With DFT (r2SCAN), we obtain for chalcopyrite LiInTe2 (I-42d) an atomic volume of 33 Å3/atom.
Calculations on the (001) facet of BiGaF8 (C2/m, no. 12) with r²SCAN+rVV10 yield an ionisation energy I at the semilocal level of 10.98 eV and a semilocal EA of 7.63 eV.
Calculations on Cs2Li2SeS (Pmma, no. 51) with hybrid DFT (HSE06) yield a magnetization M of 0.0 μ_B/atom.
With r²SCANh, we obtain for YAlO3 (yttrium orthoaluminate) (Pbcm, no. 57) an atomic volume of 10 Å3/atom. In experiments on YAlO3 (P63/mmc), the volume is 12.34 Å³/atom (diffraction).
With DFT (r2SCAN), we obtain for BaGe2O3 (R32, no. 155) a theoretical lowest direct bandgap of 1.24 eV.
With DFT (r2SCAN), we obtain for Ba2RhH6 (I4/mmm, no. 139) a mass density of 4.93 g/cm^3, a signed distance to the hull of all other phases (positive above) of 24 meV atom⁻¹, a cohesive energy of the solid of 3.24 eV atom⁻¹ and a density of states at the Fermi level of 0.08 per eV per atom.
With DFT (r2SCAN), we obtain for TbCu2Si2 (I4/mmm, no. 139) a formation energy from the elements of -0.6 eV atom⁻¹.
With a learned potential, on slabs that it relaxed and DFT didn't, we obtain for Nb31Se4S4 (C2/m, no. 12) a ⟨γ⟩_Wulff (MLIP-relaxed slabs, not DFT-relaxed) of 1.16 J m⁻², an area fraction of the dominant facet family in the Wulff shape (MLIP-relaxed slabs, no DFT relaxation) of 54 %, a flatness of the Wulff polyhedron based on surface slabs relaxed only with a machine-learned force field of 2.59, a Wulff shape elongation (MLIP-relaxed slabs, no DFT relaxation) of 1.23 and an ECS sphericity from MLFF-relaxed slabs without DFT relaxation of 0.75.
Calculations on the (10-17) facet of YSi3 (R-3m, no. 166) with r²SCAN+rVV10 yield an E_vac − EF of 4.5 eV.
With DFT (r2SCAN), we obtain for CsTlSr2TiNb2O10 (Cc, no. 9) a magnetization M of 0.0 μ_B/atom.
With DFT-PBEsol, we obtain for Li2Ni2Ga2Si (R-3m) a formation energy from the elements of -0.4 eV atom⁻¹.
With r²SCAN+U, we obtain for CaMoO4 (Ia-3d) a mass density of 3.73 g/cm^3 and a signed distance to the hull of all other phases (positive above) of 148 meV atom⁻¹. In experiments on CaMoO4 (I41/a), the density is 4.35 g/cm³.